Compound & Symmetry & Case & Functional & Remark & Result & experimental value \\
\hline
ordered AgTe0.5SSe0.5 (010) surface & Cmc2_1 & thickness t = 8.4 Å & HISS & - & electron affinity χ 3.75 eV & - \\
O2PbPd & Imma & - & r2SCAN & - & unit-cell edge length a 5.464 Å; cell length b 9.455 Å; lattice constant c 4.714 Å & a = 5.46 Å (powder XRD, on the paper's own axes) \\
FeZr3 & P4/mmm & - & EAM (force field) & - & C44 72.03 GPa; isotropic Poisson ratio (VRH) 0.352; longitudinal sound velocity v_l (polycrystalline) 4.798 km s⁻¹; speed of sound (shear waves, polycrystal) 2.293 km s⁻¹; elastic-constant Debye temperature T_D 286.8 K & - \\
CrNbSi (10-10) surface & P-62m & thickness t = 5.7 Å & HSE06 & doubtful: it includes the strain energy of another functional's geometry & surface energy 2.24 J/m2 & - \\
V2GaC & P63/mmc & (11-20) surface, 5.8 Å film & r2SCAN+SOC & - & density of states N(E) averaged over approximately E_F ± 0.2 eV 0.496 states/eV per atom & - \\
Ca2H6LiTc & Fm-3m & substitutional Fe on the Tc site, 1 out of 4 & r2SCAN & - & net magnetic moment of the simulation cell (spin only) 1 μ_B; largest single-site spin moment (m_max) 0.775 μ_B & - \\
ordered Mg0.5Zn0.5S0.5Se0.5 (10-10) surface & P6_3mc & thickness t = 6.9 Å & AM05 & - & valence band maximum below the vacuum level 5.94 eV & - \\
ordered Mg0.5Zn0.5LaSn & Immm & - & HSE06 & - & density of states N(E) averaged over approximately E_F ± 0.4 eV 0.394 states/eV per atom; polycrystalline shear modulus in the Voigt-Reuss-Hill approximation 36.55 GPa; VRH-averaged elastic modulus E 89.91 GPa; energy of mixing ΔE_mix (reference states: MgLaSn and ZnLaSn, both in space group I4/mmm) -0.965 meV atom⁻¹; isotropic Poisson ratio (VRH) 0.230; longitudinal sound velocity v_l (polycrystalline) 4.146 km s⁻¹ & - \\
AlMo3V3 & P-1 & - & MACE-MPA-0 (machine-learned potential) & - & E_f -0.13 eV atom⁻¹ & - \\
S3Ti & P2_1/m & - & HSE06+D3 & - & unit-cell edge length a 4.945 Å; cell length b 3.378 Å; lattice constant c 8.901 Å; mass density 3.242 g/cm3; mean NN distance 2.226 Å; conventional-cell β 96.97 deg & a = 4.968, b = 3.401, c = 8.81 Å (295 K, powder X-ray diffraction, on the paper's own axes), density = 3.25 g/cm³ (x-ray) \\
ordered Zr0.25Ti0.75PtSi & Pm & neutral Ti vacancy (site 1 of 3), relative to the pure elements, supercell of 24 atoms & PET-OMat-S (machine-learned potential) & - & formation enthalpy 2.62 eV & - \\
Sc12FeAl3 & P4/mmm & neutral Fe-on-Sc antisite (site 2 of 5), 32-atom cell, from the pure elements & PET-OMat-S (machine-learned potential) & - & formation enthalpy 0.59 eV & - \\
Co3Ir2Rh & P3m1 & - & r2SCAN & - & C13 128.3 GPa; C33 442.1 GPa; C44 115.3 GPa; largest single-site spin moment (m_max) 2.091 μ_B; isotropic Poisson ratio (VRH) 0.265; longitudinal sound velocity v_l (polycrystalline) 5.566 km s⁻¹ & - \\
Ti2NbSn & Cmcm & (110) surface, 10.4 Å film & LDA & - & vacuum work function 4.04 eV & - \\
ordered In0.5Ga0.5As0.25Sb0.75 (11-20) surface & P3m1 & thickness t = 6.6 Å & r2SCAN & - & valence band maximum below the vacuum level 5.15 eV & - \\
barytocalcite Ba0.5Ca0.5CO3 (010) surface & - & thickness t = 5.2 Å & r2SCAN+D3(BJ)-ATM & - & valence band maximum below the vacuum level 6.26 eV & - \\
C3Ge2Si3 & Pm & substitutional In on the Ge site (site 2 of 2), 1 out of 8 & PET-OMAD-S (machine-learned potential) & - & substitution energy E_sub 0.23 eV & - \\
YIr2B2 & Fddd & (010) surface, 6.9 Å film & HSE12 & - & density of states N(E) averaged over approximately E_F ± 0.2 eV 0.339 states/eV per atom & - \\
AgAu3In3Pd2 & P-62m & neutral Ag-on-In antisite defect, supercell size: 27 atoms & PBEsol & - & density of states N(E) averaged over approximately E_F ± 0.4 eV 0.344 states/eV per atom & - \\
O5SiZn2 & Imm2 & substitutional Ga on the Si site, 1 out of 4 & PBEsol & - & calculated maximum gap around the Fermi energy 2.218 eV; calculated energy of the lowest unoccupied state relative to the highest occupied state 0.000 eV & - \\
HgAl2Ga2Sb4Te & Pm & - & SevenNet-l3i5 (machine-learned potential) & - & energy of mixing ΔE_mix (reference states: HgGa4Sb4Te and HgAl4Sb4Te, both in space group R3m) 0.036 meV atom⁻¹ & - \\
CrCoP & Pnma & (010) surface, 7.0 Å film & r2SCAN & - & density of states N(E) averaged over approximately E_F ± 0.2 eV 0.751 states/eV per atom; spin polarization near the Fermi level -0.45 %; largest single-site spin moment (m_max) 3.261 μ_B & - \\
CHfN2Nb3 & Imm2 & - & r2SCAN+rVV10 & - & density of states N(E) averaged over approximately E_F ± 0.2 eV 0.419 states/eV per atom & - \\
MnSc2Si2Ti (001) surface & P-4m2 & thickness t = 7.0 Å & r2SCAN & doubtful & vacuum work function 2.87 eV & - \\